compound & symmetry & case & theory & remark & result & expt. \\
\hline
Te1 Zn1 & R3m, no. 160 & - & WC & - & E$_{form}$ -0.25 eV per atom & Te1 Zn1 (F-43m): formation enthalpy -30 kcal/mol, or -0.65 eV/atom (298 K) \\
S2 Se2 Sn1 V1 & - & 2D slab, uniaxial ΔL/L$_0$ = +0.75% along the in-plane direction orthogonal to a shortest lattice vector & DFT-PBE & - & unit cell dimension a 3.466 Å; b lattice parameter 6.561 Å; mean distance to the closest neighbouring atom 2.485 Å; out-of-plane distance between the outermost atoms 3.248 Å; shortest bond length from S to its first coordination sphere 2.407 Å; longest center-to-vertex distance in the S coordination polyhedron 2.632 Å & - \\
NaBiO2 & C2/c & - & DFT-PBE & - & volume 16.2 Å³ per atom & volume 15.60 Å³/atom (diffraction) \\
SnZn3S2Se2 & - & sheet & DFT-PBEsol & doubtful & electron affinity χ 4.32 eV & - \\